First-principles data

anti-NiAs-type NbN, uniaxial strain ∥ [1$\bar{1}$00]: +1.6% / DFT-r2SCAN / average DOS within approximately ±0.2 eV of the Fermi level: 0.288 states/eV per atom / avg. Fermi velocity v$_{F}$: 4.295 10⁵ m/s / E$_{strain}$: 2.290 meV/atom / uniaxial tensile stress (negative in compression): 4.869 GPa
N6 Nb3 Ta1 V2 (space group P3m1, #156), +1.5% (0001) biaxial strain, out-of-plane dimension fixed / DFT-r2SCAN / average DOS within approximately ±0.4 eV of the Fermi level: 0.160 states/eV per atom / E$_{strain}$: 10.81 meV/atom / average in-plane normal stress (+ tensile, − compressive): 11.42 GPa
Al1 Ga1 In2 O6 (space group R3, #146), (0001) plane strained biaxially by +1% / SevenNet-0 (machine-learned potential) / E$_{strain}$: 2.384 meV/atom / average in-plane normal stress (+ tensile, − compressive): 3.368 GPa
chalcopyrite CuGaTe2 (space group I-42d), +1.6% biaxial strain in the (001) plane / DFT-PBE (remark: doubtful: the gap is so narrow that the bands may be crossed or inverted) / calculated min. direct gap: 0.073 eV [experiment: unstrained CuGaTe2 (I-42d): band gap 1.24 eV (at about 300 K)]
O8 Si1 Sn3 (space group C2/m, #12), (001) plane strained biaxially by -1% / DFT-PBEsol / calculated min. direct gap: 1.414 eV
GaS (space group R-3m), -2% uniaxial strain along [1-100] / PBE+D3(BJ) / volume per atom: 22 Å³ per atom [experiment: unstrained GaS (P63/mmc): volume 21.57 Å³/atom (diffraction)]
CsCuCl3 (space group C2221), +1% biaxial strain in the (001) plane / SevenNet-0 (machine-learned potential) / E$_{strain}$: 0.458 meV/atom / average in-plane normal stress (+ tensile, − compressive): 0.248 GPa
Pb1 Se2 Zn1 (space group P4mm, #99), at 2 GPa / r2SCAN+rVV10 / average DOS within approximately ±0.2 eV of the Fermi level: 0.185 states/eV per atom / avg. Fermi velocity v$_{F}$: 5.326 10⁵ m/s
Ge1 Si2 (space group P$\bar{3}$m1, #164), (0001) plane strained biaxially by -2% / DFT-PBEsol / volume per atom: 20 Å³ per atom
Cd5 S6 Zn1 (space group P3m1, #156), (0001) plane strained biaxially by +0.5% / DFT-PBEsol (remark: without LO-TO splitting) / highest phonon wavenumber at q = 0 (without LO–TO splitting): 319 cm-1
O9 Pb3 Ti1 Zr2 (space group Cm, #8) / DFT-PBE / minimum first-shell distance around Zr: 2.022 Å / first-shell Zr bond distance (max.): 2.265 Å
TaRuIrCo (space group Pmmm) / DFT-PBEsol / volume per atom: 14 Å³ per atom
O5 V1 W1 (space group I4mm, #107), in the unit cell of HfWO$_{5}$ / DFT-PBEsol / average DOS within approximately ±0.2 eV of the Fermi level: 0.367 states/eV per atom / spin polarization near the Fermi level: 75.23 % / largest single-site spin moment (m$_{max}$): 0.845 μB
Al3 C3 Sc1 (space group P6$_{3}$/mmc, #194), uniaxial strain ∥ [0001]: +1% / DFT-PBEsol (remark: doubtful: the gap is so narrow that the bands may be crossed or inverted) / calculated bandgap energy: 0.0 eV
Se (space group P3$_{1}$21, #152), (0001) plane strained biaxially by -1.5% / PBE+D3(BJ) / volume per atom: 24 Å³ per atom [experiment: unstrained Se (P3221): volume 27.10 Å³/atom (diffraction)]
Hf1 Mo2 Nb1 W2 (space group Imm2, #44) / DFT (LDA) / volume per atom: 17 Å³ per atom
MgAu2PbSn2 (space group R3m) / DFT (LDA) / volume per atom: 24 Å³ per atom
Ta5Ge3 (space group P63/mcm) / DFT-PBE (remark: doubtful) / average DOS within approximately ±0.4 eV of the Fermi level: 0.651 states/eV per atom
Sn3Ge5 (space group Pm), +4.5% shear strain between [100] and [010] / MACE-MPA-0+D3(BJ) (machine-learned potential) / E$_{strain}$: 3.954 meV/atom / shear stress: 1.048 GPa
K1 Li1 O6 Ta2 (space group R3, #146) / DFT-PBE / m$_{e}$*: 0.71 m0
O5 Ta2 (space group Pbam, #55), (010) plane strained biaxially by +2.4% / HSE06@PBE / calculated bandgap energy: 4.8 eV [experiment: unstrained O5 Ta2 (phase not stated): band gap 3.9 eV]
Sn (space group I4/mmm) / DFT-PBEsol / volume per atom: 38 Å³ per atom [experiment: Sn (I41/amd): volume 27.06 Å³/atom (298 K, diffraction)]
Li2TaSbO6 (space group R-3) / DFT-PBEsol / volume per atom: 11 Å³ per atom
NiAs-type TiAs / DFT-PBE / volume per atom: 18 Å³ per atom